vdW-DF3-opt2 predicts that tetragonal Mn₂Sb has a cell length a of 3.888 angstrom and a unit cell dimension c of 6.314 angstrom. In the lab, it shows a = 4.078, c = 6.557 Å (tetragonal Cu2Sb-type).
HSE06 gives wurtzite InN (P6₃mc) a cell length a of 3.538 angstrom and a unit cell dimension c of 5.702 angstrom. As measured, it has a = 3.545, c = 5.703 Å (wurtzite, 298 K).
PBE+D3 gives alpha-VIr (Cmmm) a cell length a of 5.763 angstrom, a cell length b of 6.681 angstrom and a unit cell dimension c of 2.783 angstrom. As measured, VIr (Cmmm) has a = 5.791, b = 6.756, c = 2.796 Å (diffraction, on the paper's own axes).
BEEF-vdW gives CsOH (Cmc2₁) a cell length a of 4.540 angstrom, a cell length b of 13.164 angstrom and a unit cell dimension c of 4.611 angstrom.
r2SCAN gives HoPO4 (I41/amd) a cell length a of 6.863 angstrom and a unit cell dimension c of 5.996 angstrom. Experiment gives HoPO4 (I41/amd) a = 6.892, c = 6.034 Å (powder X-ray diffraction).
PBE+D3 gives CsGdHgSe₃ (Cmcm) a cell length a of 4.261 angstrom, a cell length b of 15.855 angstrom and a unit cell dimension c of 11.046 angstrom. Measurements on CsGdHgSe3 (Cmcm) find a = 4.238, b = 15.73, c = 11.011 Å (153 K, diffraction, on the paper's own axes).
r2SCAN predicts that B₄C (Cm) has a cell length a of 8.751 angstrom, a cell length b of 5.593 angstrom, a unit cell dimension c of 5.046 angstrom and a β of 118.82 degrees.
RPBE predicts that MnP-type PtGe (Pnma) has a cell length a of 5.868 angstrom, a cell length b of 3.773 angstrom and a unit cell dimension c of 6.220 angstrom. In experiments on it, a = 5.75, b = 3.72, c = 6.11 Å (powder, X-ray diffraction, on the paper's own axes).
PBEsol predicts that Li2ZnGe (F-43m) has a cell length a of 6.074 angstrom. As measured, it has a = 6.14 Å.
HSEsol predicts that K₂SiO₃ (P2₁/c) has a cell length a of 6.216 angstrom, a cell length b of 12.709 angstrom, a unit cell dimension c of 15.616 angstrom and a β of 107.19 degrees.
vdW-DF-cx predicts that L10 FePt (P4/mmm) has a cell length a of 2.723 angstrom and a unit cell dimension c of 3.634 angstrom. When FePt (P4/mmm) is measured, a = 2.724, c = 3.72 Å (diffraction).
LDA predicts that rock-salt NdN has a cell length a of 5.073 angstrom. When it is measured, a = 5.15 Å (NaCl type).
optB86b-vdW gives Bi₄GeTe₇ (P3̄m1) a cell length a of 4.381 angstrom and a unit cell dimension c of 24.052 angstrom. As measured, it has a = 4.36, c = 23.92 Å (powder XRD).
revPBE predicts that Au₂HfAl (Fm3̄m) has a cell length a of 6.656 angstrom. When it is measured, a = 6.55 Å (Cu2AlMn type, from two-phase alloy of this nominal composition, X-ray powder diffraction).
r2SCAN+rVV10 predicts that wurtzite MgTe (P6₃mc) has a cell length a of 4.559 angstrom and a unit cell dimension c of 7.426 angstrom. In the lab, it shows a = 4.52, c = 7.33 Å (wurtzite).
LAK gives LaVI₅O₁₆ (P2₁/c) a cell length a of 7.628 angstrom, a cell length b of 18.270 angstrom, a unit cell dimension c of 12.753 angstrom and a β of 124.29 degrees.